Computed values

compound & symmetry & case & method & remark & average volume per atom [Å³ per atom] & experimental value \\
\hline
La$_3$Y$_3$In$_2$GaGe$_3$ & C2, monoclinic & - & DFT (r2SCAN) & - & 27.0 & - \\
MnRhTe & F-43m & - & TM & - & 18.6 & - \\
HfZr$_5$N$_2$ & C2, monoclinic & - & hybrid DFT (HSE06) & - & 18.0 & - \\
KAg2SbSe4 & I-42m & - & r2SCAN-L & - & 29.0 & - \\
LiAgAl$_2$ & P4/mmm, tetragonal & - & PET-OMat-S (machine-learned potential) & - & 15.9 & - \\
Cd$_4$Zn$_2$Se$_3$STe$_2$ & C2, monoclinic & - & DFT (PBEsol) & - & 27.3 & - \\
Zn3S2Se & I-4m2 & -1% biaxial strain in the (100) plane & DFT (r2SCAN) & - & 20.3 & - \\
Sn$_2$GeSiO$_8$ & Cmmm, orthorhombic & - & r2SCAN+rVV10 & - & 10.2 & - \\
chalcostibite copper antimony disulphide & - & under 6 GPa & PET-OMat-S (machine-learned potential) & - & 19.3 & CuSbS2 (Pnma) at ambient pressure: volume = 20.69 Å³/atom (diffraction) \\
HfVN$_2$ & I4$_1$/amd, tetragonal & - & DFT (PBEsol) & not the ground state & 10.1 & - \\
Li2IrIn & F-43m & - & rSCAN & - & 15.4 & Li2IrIn (Fm-3m): volume = 17.01 Å³/atom (diffraction) \\
LaZnCd & P6$_3$/mmc, hexagonal & - & hybrid DFT (HSE06) & - & 25.3 & - \\
SnSiGe$_2$ & Pmm2, orthorhombic & - & DFT (r2SCAN) & - & 24.9 & - \\
TlCuAgInCl$_6$ & R3, rhombohedral & - & DFT (LDA) & - & 24.8 & - \\
calcium dioxide & Pa-3, cubic & - & DFT (LDA) & - & 12.5 & - \\
La$_2$CuGe & Fm-3m, cubic & - & hybrid DFT (HSE06) & - & 25.7 & - \\
CoCu$_2$In$_2$ & P3m1, trigonal & under 4 GPa & hybrid DFT (HSE06) & doubtful & 16.4 & - \\
Cd$_4$Bi$_2$O & I4/mmm, tetragonal & - & DFT (r2SCAN) & - & 23.9 & - \\
indium(II) sulfide & I4/mmm, tetragonal & - & GAM & - & 30.8 & InS (Pnnm): volume = 23.29 Å³/atom (diffraction) \\
CsKWO$_2$F$_4$ & Cm, monoclinic & - & SCAN+rVV10 & - & 17.0 & - \\
Ba$_2$NiZn & R3m, rhombohedral & - & hybrid DFT (HSE06) & - & 36.4 & - \\
Nb$_3$Rh & Pm-3n, cubic & under biaxial strain of +0.75% in the (001) plane & DFT (PBEsol) & - & 16.8 & unstrained Nb3Rh (Pm-3n): volume = 16.73 Å³/atom (diffraction) \\
BaSr2CaPt & P4/mmm & - & DFT (PBEsol) & - & 40.8 & - \\
Ba$_3$Sc$_2$S$_6$ & I4/mmm, tetragonal & - & DFT (PBEsol) & - & 26.7 & - \\